Computed values

| Formula | Space group | Case | experiment | Functional | Remark | Result |
|---|---|---|---|---|---|---|
| CsKRbLaI6 | R3 | - | - | SevenNet-0 (machine-learned potential) | - | θ$_D$ from elastic constants 57.55 K |
| PtPd2Al | Fmmm | - | - | r2SCAN+SOC | - | ΔE$_f$ -0.66 eV atom⁻¹ |
| Sc2SbAsSe6 | Pm | - | - | PET-OMat-S (machine-learned potential) | - | ΔE$_f$ -0.91 eV atom⁻¹ |
| Al5P3BiSb | R3m | - | - | DFT (r2SCAN) | - | lowest zone-center optical phonon frequency (negative if imaginary) 36.03 cm-1 |
| K$_2$CaMgAs$_2$ | P-4m2 | - | - | DFT (PBEsol) | doubtful | m$_h$* (harmonic average over directions) 2.118 mₑ |
| KH$_2$I | Pmmn | - | - | HISS | - | calculated E$_g$ 5.64 eV |
| D022-MgAl3 | I4/mmm | - | - | DFT (PBEsol) | - | cell volume per atom 17.5 Å3/atom |
| Ir$_4$PtAl$_5$ | P4/mmm | - | - | N12 | - | ΔE$_f$ -0.94 eV atom⁻¹ |
| CuAgTe4O10 | P-1 | - | - | r2SCAN+D3(BJ) | - | compression modulus 45 GPa |
| MgCd$_2$ZnTe$_4$ | Cm | - | - | MACE-MPA-0+D3(BJ) (machine-learned potential) | - | S-wave velocity of the polycrystalline material 1.582 km/s; θ$_D$ from elastic constants 165.3 K |
| CrAu5 | Pmmm | - | - | DFT (r2SCAN) | - | D(E) averaged from about 0.4 eV below to about 0.4 eV above E$_F$ 0.312 states/eV per atom; largest on-site spin moment 3.956 μB |
| WAs$_2$ | P-6m2 | - | - | MACE-MPA-0 (machine-learned potential) | - | Voigt–Reuss–Hill shear modulus 36.42 GPa; isotropic Young's modulus in the Voigt–Reuss–Hill (VRH) scheme 99.16 GPa; elastic stiffness constant C$_{11}$ 174.9 GPa; elastic stiffness constant C$_{12}$ 45.75 GPa; elastic stiffness constant C$_{13}$ 105.4 GPa; elastic stiffness constant C$_{33}$ 294.1 GPa |
| NS | P21/c | at 6 GPa | - | HSE06+D3 | without LO-TO splitting | highest optical phonon frequency at Γ 1027 cm-1 |
| ZrMnZn$_4$ | F-43m | - | - | WC | - | total magnetic moment per atom 0.17 Bohr magnetons per atom |
| CaS | P6$_3$/mmc | uniaxially strained by -0.5% along [11-20] | unstrained CaS (Fm-3m): smallest direct gap = 5.34 eV | hybrid DFT (HSE06) | - | calculated lowest direct bandgap 3.917 eV |
| Cs4KCuO2Te | P4/mmm | on the lattice of Cs4KCuO2Se | - | DFT (r2SCAN) | - | lowest zone-center optical phonon frequency (negative if imaginary) 20.40 cm-1 |
| K$_2$CdSnS$_4$ | I-4 | at 1 gigapascals | K2CdSnS4 (monoclinic) at ambient pressure: band gap = 2.2 eV | DFT (PBEsol) | - | calculated E$_g$ 1.80 eV |
| SrLu2S2H4 | I4/mmm | +0.5% uniaxial strain along [100] | - | DFT (PBEsol) | - | cell volume per atom 14.1 Å3/atom |
| ordered Si$_{0.5}$Ge$_{0.125}$Sn$_{0.375}$ | R3m | under biaxial strain of +1% in the (0001) plane | - | PET-OMAD-S (machine-learned potential) | without LO-TO splitting | highest optical phonon frequency at Γ 444 cm-1 |
| Cs$_2$ZnI$_3$Cl | Immm | - | - | DFT (PBEsol) | - | lowest zone-center optical phonon frequency (negative if imaginary) -102.9 cm-1; average electronic part of the relative permittivity 3.973; polarization-averaged long-wavelength refractive index 1.993 |
| Y$_3$AgZn$_2$ | P-3m1 | - | - | hybrid DFT (HSE06) | - | calculated E$_g$ 0.00 eV |
| V$_3$Mo | P4/mmm | - | - | HISS+SOC | - | calculated E$_g$ 0.00 eV |
| BeCN$_2$ | I-4m2 | - | - | optB86b-vdW | - | cell volume per atom 9.5 Å3/atom |
| Ga2In2AsSb3 | R3m | - | - | hybrid DFT (HSE06) | - | calculated E$_g$ 0.00 eV |